DFT results

Ga₃LuO₆ (Cm, No. 8); DFT (PBEsol) (remark: doubtful); hole eff. mass (directional harmonic avg.) 0.997 m0
ordered Mn₂Ga₀.₅Al₀.₅B₂ (C2/m, No. 12); DFT (r2SCAN) (remark: doubtful: it includes the strain energy of another functional's geometry); heat of formation -0.26 eV per atom
ordered GaP₀.₅As₀.₅ (P3m1, No. 156), P3m1 atomic arrangement with 33% mixed pairs; PBE0@PBE; calculated band gap 2.63 eV [expt.: GaP0.5As0.5 (alloy, F-43m): band gap = 2.0 eV (300 K)]
ordered SrMo₀.₅W₀.₅O₄ (I-4, No. 82); PET-MAD-S 1.6 (machine-learned potential); cell volume per atom 14.6 Å³ per atom
SnGe2SiO8 (C2); MACE-MPA-0 (machine-learned potential); bulk modulus B0 16 GPa
CaSnO₂Se (Amm2, No. 38), under 10 GPa pressure; WC; calculated smallest direct gap 1.094 eV
ordered PtGe₀.₅Si₀.₅ (P2₁, No. 4); PET-OMat-S (machine-learned potential) (remark: without LO-TO splitting); highest-frequency Γ mode without LO–TO splitting 362 1/cm
CuMnSb (I-4m2, No. 119), ε_biax = +1% in the (100) plane; DFT (PBE) (remark: doubtful: the average over energy may be far from the value at the Fermi level itself, and can even change the other way); density of states within about 0.4 eV of the Fermi energy 0.367 states/eV per atom
TiNbRu₄NiAl₃ (Amm2, No. 38); PET-OMat-S (machine-learned potential) (remark: without LO-TO splitting); highest-frequency Γ mode without LO–TO splitting 329 1/cm
RuRhCo₂ (R-3m, No. 166); RPBE; density of states within about 0.2 eV of the Fermi energy 1.382 states/eV per atom; ⟨vF⟩ 3.457 10⁵ m/s; spin polarization near EF -18.51 %; max. atomic spin moment ms 1.405 μB
ordered In₀.₅GaAl₀.₅O₃ (Cm, No. 8); MACE-MPA-0 (machine-learned potential); cell volume per atom 11.4 Å³ per atom
In₅Ga₂Sb₇ (R3m, No. 160); MACE-MPA-0 (machine-learned potential); lowest zone-center optical phonon frequency (negative if imaginary) 19.88 1/cm